r2SCAN+rVV10 predicts that SrTiO3 (space group R-3) has a magnetization M of 0.00 μB/atom. r2SCAN+rVV10 gives KCrSe2 (space group R-3m) (remark: the magnetic order is undecided) a magnetization M of 0.75 μB/atom. In experiments on it, the saturation moment per atom is 0.6825 μB (in a saturating field, 2 K, vibrating-sample magnetometry).